Simulation summary

Task: estimate the r²SCAN+SOC result for CsCdAs [P4/nmm].
Answer: calculated lowest direct bandgap 0.470 eV

Q: What does SCAN+rVV10 give for Mg4IrPtAl2 [P-6m2]?
A: The heat of formation is -0.8 eV per atom.

Task: estimate the MS1 result for Co4SbAs3S4 [P1] (remark: doubtful).
Answer: harmonic mean of the directional hole effective masses 0.447 m0

Task: estimate the GGA-PBEsol result for C15 TiCo2 [Fd-3m] (+3% biaxial strain in the (110) plane).
Answer: lowest q = 0 optical phonon frequency ν_opt (minus sign if imaginary) -75.11 cm-1

Task: estimate the GGA-PBEsol result for Sr2ZnGa3 [Cm].
Answer: compression modulus 47 GPa

Task: estimate the r²SCAN result for MgPd5 [Cmmm].
Answer: unit cell dimension a 3.860 Å, b-axis lattice constant 11.87 Å, c-axis length 3.943 Å, mass per unit volume 10.23 g/cm3, average distance from each atom to its closest neighbor 2.758 Å and d_min(Pd–first shell) 2.756 Å

Experiment gives Se (P3221) a smallest direct gap of 1.95 eV (at an unstated temperature).
Task: estimate the HSE06+D3 result for selenium [Cmme].
Answer: calculated lowest direct bandgap 1.390 eV

Task: estimate the r²SCAN+SOC result for MgHg2S3 [Immm].
Answer: DOS near EF (about ±0.2 eV) 0.230 states/eV per atom

Task: estimate the BEEF-vdW result for Sn3C2Ge [Cm].
Answer: calculated E_gap 0.0 eV

Q: What does r²SCAN give for Y2S [P63mc] (constrained to the Sc2S lattice)?
A: The bulk resistivity at room temperature is 70 μΩ cm.

Q: What does SCAN give for ZrNbMoIr [F-43m]?
A: The DOS near EF (about ±0.2 eV) is 0.379 states/eV per atom and the mean Fermi velocity ⟨vF⟩ is 3.838 10⁵ m/s.

Q: What does GGA-PBEsol give for MgBe2ZnSe4 [P-42m]?
A: The C13 is 52.01 GPa, the C33 is 103.1 GPa, the C44 is 38.10 GPa, the polycrystalline Poisson's ratio ν (Hill average) is 0.298, the isotropic aggregate VP is 4.974 km s⁻¹ and the polycrystalline transverse sound velocity is 2.669 km s⁻¹.

Task: estimate the PET-OMAD-S (machine-learned potential) result for B11 TiCu (biaxial ε∥ = +2.4%, (100) plane) (remark: without LO-TO splitting).
Answer: highest phonon wavenumber at q = 0 (without LO–TO splitting) 294 cm-1

Q: What does r²SCAN give for RbMgBi [P4/nmm]?
A: The electron effective mass is 0.10 m0.

Q: What does GGA-PBEsol give for double perovskite Ba2ScTaO6 [Fm-3m]?
A: The mean atomic volume is 14 Å^3/atom.

Task: estimate the GGA-PBEsol result for AsPO4 [Cmcm].
Answer: calculated E_gap 3.7 eV

Q: What does mBEEF give for sodium orthovanadate [P-43m] (remark: doubtful)?
A: The electron effective mass is 3.17 m0.

Measurements on NaNbO3 (R-3) find a volume of 12.83 Å³/atom (diffraction).
Task: estimate the GGA-PBEsol result for ilmenite-type sodium niobate [R-3].
Answer: mean atomic volume 13 Å^3/atom

Q: What does HSE give for LiRh [P-6m2] (remark: without LO-TO splitting)?
A: The highest phonon wavenumber at q = 0 (without LO–TO splitting) is 428 cm-1.

Q: What does GGA-PBEsol give for Li2CdZnSb2 [R3m]?
A: The compression modulus is 45 GPa.

Q: What does rSCAN give for MgCu2GeSe4 [I-42m]?
A: The electron effective mass is 0.09 m0.

Task: estimate the GGA-PBEsol result for Pd6In3Mg2Ga [Cmmm].
Answer: lowest q = 0 optical phonon frequency ν_opt (minus sign if imaginary) 54.29 cm-1

Q: What does DFT-LDA give for Ba4MgTe5 [R-3m]?
A: The calculated E_gap is 1.6 eV.

Task: estimate the r²SCAN+D3(BJ) result for Nb3MoO6 [R3].
Answer: mean atomic volume 11 Å^3/atom

Task: estimate the PET-OMAD-S (machine-learned potential) result for NaCaCdP [F-43m].
Answer: mean atomic volume 22 Å^3/atom

Task: estimate the PET-OMAD-S (machine-learned potential) result for Cs2ZrBrCl5 [Cm].
Answer: Hill-averaged shear modulus GH 6.28 GPa, VRH-averaged elastic modulus E 16.14 GPa, highest Gamma-point phonon wavenumber of the calculated cell 307.0 cm-1, mixing energy relative to Cs2ZrCl6 and Cs2ZrBr6 in the P-3m1 structure 1.869 meV atom⁻¹, polycrystalline Poisson's ratio ν (Hill average) 0.284 and isotropic aggregate VP 2.387 km s⁻¹

Q: What does HSEsol+SOC give for TaNb3CN [Cm] (constrained to the TaMo3CN lattice)?
A: The DOS near EF (about ±0.2 eV) is 0.462 states/eV per atom.

Q: What does GGA-PBEsol give for Ta3W2V [P4/mmm]?
A: The lowest q = 0 optical phonon frequency ν_opt (minus sign if imaginary) is 66.26 cm-1.

Q: What does r²SCAN give for RbLaTl2Br6 [R3]?
A: The mass per unit volume is 4.393 g/cm3, the average distance from each atom to its closest neighbor is 3.069 Å, the unit cell dimension a is 8.318 Å, the c-axis length is 21.05 Å and the average distance from the Tl site to its 6 nearest neighbors is 3.351 Å.

Task: estimate the HSE result for Sn3GeO8 [P-4m2] (biaxial ε∥ = +2%, (110) plane).
Answer: calculated lowest direct bandgap 3.082 eV

Q: What does HSE give for MgScPt [I4mm]?
A: The compression modulus is 87 GPa.

Task: estimate the GGA-PBEsol result for Sc2Mn2Ni3Rh [Fmmm].
Answer: DOS near EF (about ±0.4 eV) 0.570 states/eV per atom, spin polarization P close to the Fermi level -50.43 %, Hill-averaged shear modulus GH 63.22 GPa, VRH-averaged elastic modulus E 166.2 GPa, highest Gamma-point phonon wavenumber of the calculated cell 298.1 cm-1 and highest spin magnetic moment among all atomic sites 3.560 μ_B